Task: estimate the DFT-r2SCAN result for InAlN<sub>2</sub> (R-3m).
Answer: lattice parameter along the a axis 3.076 angstrom and unit-cell parameter c 15.29 angstrom

Task: estimate the DFT-PBEsol result for a film with its surfaces parallel to the (110) planes of TaC (about 8 Å thick, with W for the outermost Ta).
Answer: electronic DOS in a window of about ±0.2 eV centered on the Fermi energy 0.568 states/eV per atom

Task: estimate the rigid-ion Morse (force field) result for Mg2SiGeO6 (R3).
Answer: G<sub>H</sub> 88.37 GPa, modulus of elasticity (Hill average) 230.2 GPa, highest phonon frequency at q = 0 for the cell used in the calculation 892.4 cm^-1, Poisson's ratio from the Hill-averaged bulk and shear moduli 0.302, speed of sound (longitudinal, polycrystalline) 8.564 km s⁻¹ and transverse acoustic velocity v<sub>T</sub> in polycrystalline form 4.559 km s⁻¹

Q: What does DFT-PBE give for bcc Cr (remark: doubtful)?
A: The average volume per atom is 11.5 Å³/atom.
Experimentally, it has a volume of 11.99 Å³/atom (diffraction).

Task: estimate the DFT-r2SCAN result for AlB<sub>2</sub>N<sub>2</sub>P (Imm2) (remark: doubtful: it includes the strain energy of another functional's geometry).
Answer: formation energy -0.73 eV per atom

Task: estimate the HSE06@PBE result for the (010) surface of SnGeS2 (Cm) (5.8 Å film).
Answer: calculated bandgap energy 0.53 eV

Task: estimate the PBE+U result for the (100) surface of CoF2 (P42/mnm) (9.2 Å film) (remark: doubtful: it includes the strain energy of another functional's geometry).
Answer: surface energy 0.61 J m-2

Task: estimate the rev-vdW-DF2 result for a sheet of CoPAs2Cl2 (C2) (1 layer).
Answer: formation energy -0.17 eV per atom

Task: estimate the PET-OMAD-S (machine-learned potential) result for the neutral Ge vacancy (V<sub>Ge</sub>) (site 6 of 6) in Ge<sub>3</sub>C (P3m1) (32-atom cell, C-rich).
Answer: defect formation energy 0.74 eV

Q: What does DFT-HSE06 give for GaP?
A: The calculated lowest direct band-gap energy E<sub>dir</sub> is 2.873 eV.
In experiments on it, the smallest direct gap is 2.78 eV (zincblende, 300 K).

Q: What does DFT-PBEsol give for antifluorite Mg<sub>2</sub>Sn (Fm-3m)?
A: The average volume per atom is 25.5 Å³/atom.
In experiments on it, the volume is 25.73 Å³/atom (diffraction).

Q: What does DFT-PBEsol give for alpha-Sn (Fd-3m)?
A: The electronic DOS in a window of about ±0.4 eV centered on the Fermi energy is 0.088 states/eV per atom, the G<sub>H</sub> is 21.86 GPa, the modulus of elasticity (Hill average) is 55.82 GPa, the C<sub>11</sub> is 62.11 GPa, the C<sub>12</sub> is 31.38 GPa and the C<sub>44</sub> is 27.69 GPa.
In the lab, it shows a C11 of 69 GPa (cubic, single crystal), a C12 of 29.3 GPa (gray tin, 300 K) and a C44 of 36.2 GPa (gray tin). In the lab, Sn (I41/amd) shows a shear modulus of 17.2 GPa and a Young's modulus of 44.3 GPa (tensile).

Q: What does PBE0+D3(BJ) give for InGaO<sub>3</sub> (R3c)?
A: The calculated largest spacing between adjacent energy levels near the Fermi level is 4.128 eV and the calculated energy separation between the highest filled and lowest empty states is 4.128 eV.
When InGaO3 (β-Ga2O3 type, C2/m) is measured, the band gap is 3.3 eV (approximate).

Task: estimate the DFT-PBE result for Ge2InSbTe5 (Cm).
Answer: lattice parameter along the a axis 13.48 angstrom, cell length b 6.108 angstrom, unit-cell parameter c 9.895 angstrom, density ρ 5.743 g/cm3, average distance from each atom to its closest neighbor 2.811 angstrom and average distance d<sub>avg</sub> from In to the 6 nearest atoms 3.103 angstrom
Measurements on Ge2InSbTe5 (trigonal, P-3m1) find a density of 6.4356 g/cm³ (X-ray density from lattice parameters).

Q: What does vdW-DF2 give for ilmenite-type LiTaO<sub>3</sub>?
A: The average volume per atom is 12.0 Å³/atom.
As measured, LiTaO3 (R3c) has a volume of 10.57 Å³/atom (293 K, diffraction).

Task: estimate the RPBE result for the neutral Sb vacancy (V<sub>Sb</sub>) in CoSbS (P2<sub>1</sub>3) (24-atom cell, from the pure elements) (remark: doubtful: it includes the strain energy of another functional's geometry).
Answer: defect formation energy 1.87 eV